Computed values

Sn3AuPd12 (space group P4/mmm) by HSE06 (remark: doubtful: it includes the strain energy of another functional's geometry) -> formation energy -0.5 eV per atom
Au2GeO3 (space group Imm2) by PBEsol -> calculated band gap 0.0 eV
Cs3Au2I (space group C2/m), C2/m order by optB88-vdW (remark: doubtful: it includes the strain energy of another functional's geometry) -> energy relative to the Immm order -1.245 meV/atom
Ga5N4P (space group I-4m2) by r2SCAN -> volume 13 Å³ per atom
Hf3ScC2S2 (space group P3m1) by MS2 (remark: doubtful: it includes the strain energy of another functional's geometry) -> formation energy -1.4 eV per atom
Ni5VAs (space group P4/mmm) by PET-OMat-S (machine-learned potential) -> shear modulus (Hill average) 67.93 GPa, Young's modulus (Hill average) 179.7 GPa, elastic constant C11 230.4 GPa, elastic constant C12 135.4 GPa, elastic constant C13 139.4 GPa, elastic constant C33 229.2 GPa
Mg2CdAs2O8 (space group P-1) by r2SCAN -> mean electron effective mass 0.40 electron masses
ReBaF6 (space group R-3m) by SevenNet-0 (machine-learned potential) -> lowest optical phonon at the zone centre (negative if imaginary) -47.91 cm⁻¹
AgAuBa (space group C2/m), -2.25% axial strain in the [100] direction by TM -> calculated band gap 0.0 eV
Cr2CuSe4 (space group Fd-3m) by LAK -> density of states within about 0.4 eV of the Fermi level 0.303 states/eV per atom, spin polarisation near the Fermi level 48.89 %, largest spin moment on one atom 3.049 μB [expt.: ordered moment 2.81 μB (for Cr, neutron diffraction)]
CsHI2 (space group I4/mcm) by SevenNet-0 (machine-learned potential) -> volume 46 Å³ per atom
CuLa3 (space group Pnma) by r2SCAN -> lattice constant a 7.147 Å, lattice constant b 10.48 Å, lattice constant c 6.722 Å, density 6.333 g/cm³, mean distance to the nearest neighbour 2.984 Å, shortest distance from Cu to another atom 2.971 Å